First-principles data

DFT (PBEsol) gives CdCoO2 [R-3m] (+1.2% biaxial strain in the (0001) plane) a volume of 11 Å³/atom.

DFT (PBE) predicts that NaLiTa$_{2}$O$_{6}$ (sodium lithium tantalum oxide) [R3, No. 146] (-1.5% uniaxial strain along [11-20]) has a volume of 12 Å³/atom.

PBE+D3(BJ) gives SnS2 [P63/mmc] (remark: doubtful) a volume of 22 Å³/atom.

Tersoff (force field) predicts that wurtzite GaAs [P63mc] (-1.5% biaxial strain in the (0001) plane) has a volume of 22 Å³/atom. Experimentally, unstrained GaAs (F-43m) has a volume of 22.59 Å³/atom (diffraction).

r2SCAN meta-GGA predicts that In$_{7}$AlN$_{8}$ (indium aluminum nitride) [Pm, No. 6] (+0.5% biaxial strain in the (001) plane) has a volume of 15 Å³/atom.

GFN1-xTB (tight binding) gives Ga$_{4}$P$_{3}$As [P$\bar{4}$m2, No. 115] (-2.4% biaxial strain in the (001) plane) a volume of 22 Å³/atom.

PET-MAD-S 1.6+D3(BJ) (machine-learned potential) gives PbSiAs$_{2}$ [R3m, No. 160] (at 4.5 GPa) a volume of 26 Å³/atom.

MACE-MPA-0 (machine-learned potential) predicts that In8P3As5 [Pm] (Pm order with 46% unlike pairs) has a volume of 28 Å³/atom.

rev-vdW-DF2 predicts that HfSnSe$_{2}$Te$_{2}$ [Pm, No. 6] has a volume of 29 Å³/atom.

DFT (PBEsol) predicts that Pb$_{3}$HgNbP$_{4}$ (lead mercury niobium phosphide) [P$\bar{4}$3m, No. 215] (at 8 GPa) has a volume of 25 Å³/atom.

PET-OMAD-S (machine-learned potential) predicts that InGaNAs [P3m1, No. 156] (+2.4% uniaxial strain along [0001]) has a volume of 19 Å³/atom.

SevenNet-l3i5 (machine-learned potential) gives In$_{3}$Na$_{5}$O$_{4}$ (indium sodium oxide) [P2, No. 3] a volume of 20 Å³/atom.